DFT results

Crystal  Space group  Functional  Formation energy from the elements [eV atom⁻¹]  measured
CuTiF6 (copper(II) hexafluorotitanate)  P4/mmm  DFT (r2SCAN)  -2.85  -
V2CsF6  Imma  DFT (r2SCAN)  -3.26  -
Fe2CoRh  P4/mmm  DFT (PBE)  -0.02  -
ScFe3O6  Pna2_1  DFT (r2SCAN)  -2.17  -
HfPbF6  P-31c  hybrid DFT (HSE06)  -3.38  -
Cs2Mn3Br8  P-3m1  r2SCAN+U  -1.43  -
Ni4Fe3As4  P-43m  DFT (r2SCAN)  -0.15  -
In2LiSbTe2  I-4m2  DFT (r2SCAN)  -0.60  -
V3Re5B4  Pm  DFT (r2SCAN)  -0.51  -
ThSiO4 (thorium(IV) silicate)  I4_1/a  DFT (r2SCAN)  -3.58  ThSiO4 (I41/amd): formation enthalpy = -2118 kJ/mol, or -3.658 eV per atom (by oxide melt solution calorimetry)
CrAsS  Pca2_1  DFT (r2SCAN)  -0.62  -
NiCa4O5  P2_1/m  r2SCAN+U  -2.83  -
Ga2Ce3B12  I4_1/amd  DFT (r2SCAN)  -0.60  -
CuCsF5  Cmc2_1  DFT (r2SCAN)  -1.89  -
VUBa2O6  Fm-3m  DFT (r2SCAN)  -3.29  -
SnPtCa2  Fm-3m  DFT (PBE)  -0.66  -
Ru2AcGe2  I4/mmm  DFT (r2SCAN)  -0.71  -
Fe2GaIrO6  R3  DFT (r2SCAN)  -1.48  -
CsNiWCl6  Pmma  r2SCAN+U+rVV10  -1.30  -
Hg2TeI2  P4_12_12  r2SCAN+rVV10  -0.14  -
CaZn2Si2  I4/mmm  DFT (r2SCAN)  -0.34  -
Zn2Mg4Sr3N6  P-3m1  DFT (r2SCAN)  -0.72  -
P8Cl  C2/m  r2SCAN+rVV10  -0.11  -
NiCs3O2  Pnnm  r2SCAN+rVV10  -1.16  -
IrMnSr2O6  Cmc2_1  DFT (r2SCAN)  -2.19  -
MoW5C6  P-62m  DFT (r2SCAN)  -0.17  -
CdLi4O3  Cm  DFT (r2SCAN)  -1.74  -
Fe2Co2Sr5O11  Aea2  r2SCAN+U  -2.33  -
Gd3Al2CN3  R3m  DFT (r2SCAN)  -1.13  -
Fe2ScCa2Si3  Cmcm  DFT (r2SCAN)  -0.42  -
Pd2I2BrCl  P1  r2SCAN+rVV10  -0.38  -
RuFeCa2B2  P-4m2  r2SCAN+rVV10  -0.24  -